DFT results

rev-vdW-DF2 run on LaZnSn in P6₃/mmc, hexagonal finished: E_form = -0.7 eV/atom
optB86b-vdW run on Bi₂As₂Se₃ in R3̄m, rhombohedral finished: E_form = -0.2 eV/atom
DFT-r2SCAN run on Zr5Al3 in I4/mcm (remark: the magnetic order is undecided) finished: maximum magnetic moment on an individual atom = 0.36 μB, saturation magnetic polarisation Js = 0.18 T, absolute spin polarisation at the Fermi level = 31 %, FM stabilisation energy against the most favourable competing order = 0.0 meV per magnetic atom
DFT-r2SCAN run on changchengite (BiIrS) finished: calculated density = 12.16 g/cm^3, energy relative to competing phases = -31 meV/atom, cohesive energy Ec = 4.46 eV/atom; vs experiment: density 12.41 g/cm³ (pyrite type, 298 K, ordered, X-ray density)
DFT-r2SCAN run on tetragonal La₂CoO₄ in I4/mmm, tetragonal, (101)-oriented surface finished: γ_surf = 0.9 J m⁻²
r2SCAN+rVV10 run on Sr₂NI in R3̄m, rhombohedral finished: incompressibility = 48 GPa
HSE06, with r2SCAN's spin-orbit correction run on Ca₅TaN₅ in Pbcm, orthorhombic finished: calculated photodiode band gap = 2.51 eV
DFT-r2SCAN run on pyrochlore Y₂Pt₂O₇, (331)-oriented surface (remark: may be polar) finished: γ_surf = 1.9 J m⁻²
DFT-PBEsol run on Ca3Ni4Si4 in Immm, (103) surface, no spin finished: γ_surf = 1.2 J m⁻²
r2SCAN+rVV10 run on Bi₄CdSe₇ in P3̄m1, trigonal finished: net magnetic moment μ = 0.0 μB per atom
DFT-HSE06 run on AgGa3As2Te2 in P-4m2 finished: calculated bandgap = 0.8 eV
DFT-HSE06 run on InAsS4 in I-4 finished: calculated bandgap = 2.9 eV
DD-r2SCANH with spin-orbit coupling run on GaAl₂N₃ in Cm, monoclinic finished: calculated bandgap = 5.5 eV; vs experiment: GaAl2N3 (alloy, P63mc): band gap 4.87 eV (film, optical transmittance and reflectance)
DFT-r2SCAN run on ordered Hf₀.₇₅Ti₀.₂₅N in R3̄m, rhombohedral finished: electrical resistivity of a square nanowire 8 nm wide at 300 K (r2SCAN) = 31.5 micro-ohm cm
isotropic Eliashberg theory in r2SCAN run on Cu₅As in Cmmm, orthorhombic finished: r2SCAN superconducting transition temperature from isotropic Eliashberg theory = 0.0 K
DFT-HSE06 run on FeCr2S4 in C2/m finished: phonon mean-free-path at a normalised accumulated thermal conductivity of 0.5 at 300 K (Peierls–Boltzmann equation, HSE06) = 24.9 nm, proportion of heat-carrying phonon scattering due to 4-phonon interactions at 300 K (Peierls-Boltzmann equation, HSE06 hybrid functional) = 6.9 %, fraction of bulk lattice thermal conductivity retained at a grain size of 50 nm at 300 K (HSE06) = 61.2 %
DFT-r2SCAN run on Ca₃Ta₂O₈ in I4₁/a, tetragonal (remark: without LO-TO splitting) finished: top zone-centre optical mode = 840 cm-1
r2SCAN with the coupling to phonons run on Ti₂N in P4/nmm, tetragonal, spin-orbit: if heavy finished: r2SCAN electronic specific heat coefficient γ, including any spin-orbit correction = 4.38 mJ/(mol K²)
DFT-r2SCAN run on WSi in P4/nmm, tetragonal finished: atomic volume = 14 A^3/atom
DFT-r2SCAN run on TbV₄Fe₈ in I4/mmm, tetragonal finished: atomic volume = 14 A^3/atom
DFT-r2SCAN run on Sc3AuO in Imma, (001) surface finished: γ_surf = 1.7 J m⁻²
r2SCAN+rVV10 run on RuSn₂ in I4/mcm, tetragonal finished: incompressibility = 139 GPa
DFT-r2SCAN run on MgCd₂Te₃ in Cc, monoclinic finished: atomic volume = 35 A^3/atom
r2SCAN+U run on cubic Na₂WO₄, temperature: 600, carriers: electrons, doping: 19 finished: n-type power factor anisotropy at 600 K (AMSET, best-axis peak over worst-axis value at the same doping) = 1.0, peak n-type ZT at 600 K with an assumed lattice thermal conductivity = 0.06, electron deformation potential = 1.1 eV, ion-clamped dielectric constant passed to AMSET = 2.7, static dielectric constant used in AMSET = 5.7
DFT-r2SCAN run on La2Pd2Al in Immm finished: calculated density = 7.39 g/cm^3, energy relative to competing phases = 21 meV/atom, cohesive energy Ec = 4.75 eV/atom, electronic DOS g(EF) = 0.70 per eV per atom
r2SCAN+U run on LiMnVO4 in Cmcm (remark: without scattering by spins) finished: r2SCAN+U phonon thermal conductivity in the a direction at 300 K from Boltzmann transport theory = 6.08 W m⁻¹ K⁻¹, κ_lat,b (300 K, BTE, r²SCAN+U) = 5.57 W m⁻¹ K⁻¹, c-axis lattice thermal conductivity at 300 K from the Boltzmann transport equation with r2SCAN+U = 6.98 W m⁻¹ K⁻¹, phonon thermal conductivity κph in the direction where it is highest, from the Boltzmann equation with r2SCAN+U at 300 K = 6.98 W m⁻¹ K⁻¹, κl,avg (300 K, isotopically pure, BTE, r²SCAN+U) = 6.23 W m⁻¹ K⁻¹
an optimally tuned hybrid (PBE-based) run on TlMgSbO₄·6H₂O in Pmn2₁, orthorhombic finished: tuned short-range exact-exchange admixture = 26.3 %, spread Ω of the Wannier function used in the optimal tuning = 2.96 Å²
r2SCAN+rVV10 run on Zn₃Al₂Te₆ in C2, monoclinic, (111̄)-oriented surface finished: γ_surf = 0.5 J m⁻²
r2SCAN+U run on Ca₂GeVO₆ in P2₁/c, monoclinic finished: G = 109 GPa, Young modulus = 275 GPa
DFT-r2SCAN run on Li₅NbO₅ in C2/m, monoclinic, (010)-oriented surface finished: γ_surf = 0.6 J m⁻²
strained cells' levels (r2SCAN, without spin-orbit coupling) run on ZnInPS in R3m finished: electron deformation potential = 4.4 eV
Boltzmann equation in r2SCAN+rVV10, with Se's mass set to 32.1 run on SiSe₂ in P3̄m1, trigonal, temperature: 300, mass of: Se, mass: 32.1 finished: off-diagonal share of the phonon thermal conductivity at 300 K from r2SCAN Boltzmann transport with one atomic species assigned a different mass = 0.93 %, four-phonon scattering fraction for heat-carrying modes at 300 K from the Boltzmann transport equation with r2SCAN and an altered atomic mass for one element = 3.8 %, mean free path Λ50 at which the normalized cumulative κ_lat reaches 0.5 (r²SCAN BTE, one element's mass modified, T = 300 K) = 28.6 nm, κL along a at 300 K (BTE, r2SCAN, one element's mass modified) = 24.45 W m⁻¹ K⁻¹, phonon thermal conductivity along the b axis at T = 300 K from r²SCAN Boltzmann transport calculations with the mass of one atomic species modified = 24.45 W m⁻¹ K⁻¹, phonon thermal conductivity in the c direction at 300 K from the BTE with r2SCAN force constants and one element assigned a different mass = 3.09 W m⁻¹ K⁻¹